DFT results

compound & symmetry & system & functional & remark & result & experimental value \\
\hline
rhombohedral F6InSc & R-3 & - & r2SCAN meta-GGA & - & volume per atom 15.3 Å3/atom & - \\
CrAsBr & P3m1 & - & DFT-LDA & - & mean magnitude of the group velocity on the Fermi surface 1.915 10⁵ m/s; highest spin magnetic moment among all atomic sites 2.536 μB & - \\
tetragonal HfZrCN & P4/mmm & neutral N vacancy, 32-atom simulation cell, with respect to the elemental phases & optB86b-vdW & doubtful: it includes the strain energy of another functional's geometry & defect formation energy 4.08 eV & - \\
CaF2-type cobalt disilicide(111) slab & - & d$_{slab}$ = 15.4 Å & DFT (PBEsol) & - & surface energy γ 1.73 J/m2 & - \\
TiSiO4 & Pmn21 & - & rigid-ion Morse (force field) & - & volume per atom 9.4 Å3/atom & - \\
tetragonal Co$_{2}$NiAl(100) slab & I4/mmm & d$_{slab}$ = 3.5 Å & DFT (PBE) & - & net magnetic moment μ 0.90 μB/atom & - \\
cubic MgCdAl$_{4}$O$_{8}$ & F-43m & neutral O vacancy (next to 3 Al and 1 Cd), supercell size: 28 atoms & HSE06@PBE & - & calculated largest energy gap near the Fermi level 2.901 eV; calculated energy separation between the highest filled and lowest empty states 2.901 eV & - \\
monoclinic NbWSe$_{4}$ & C2/m & - & PET-MAD-S 1.6 (machine-learned potential) & doubtful: it includes the strain energy of another functional's geometry & E$_{form}$ -0.78 eV/atom & - \\
tetragonal ordered Sn$_{0.5}$Si$_{0.5}$O$_{2}$ & P-42$_{1}$m & - & SevenNet-0 (machine-learned potential) & - & volume per atom 10.2 Å3/atom & - \\
monoclinic ordered W$_{0.5}$Mo$_{0.5}$Se$_{2}$ & C2/m & - & HSE06 hybrid DFT & - & calculated largest energy gap near the Fermi level 1.274 eV; calculated energy separation between the highest filled and lowest empty states 1.274 eV & W0.5Mo0.5Se2 (monolayer, P63/mmc): optical gap = 1.63 eV (monolayer, 12 K, photoluminescence) \\
orthorhombic Ru$_{2}$Ir & Immm & - & DFT (PBE) & - & lattice parameter along the a axis 2.705 Å; lattice parameter b 3.830 Å; c-axis lattice parameter 8.124 Å; density 15.56 g cm⁻³; mean nearest-neighbor separation 2.698 Å; minimum interatomic distance 2.698 Å & - \\
monoclinic RbH$_{2}$ZnOI$_{3}$ & Cc & - & DFT-LDA & - & m$_{h}$* (harmonic average over directions) 0.865 m₀ & - \\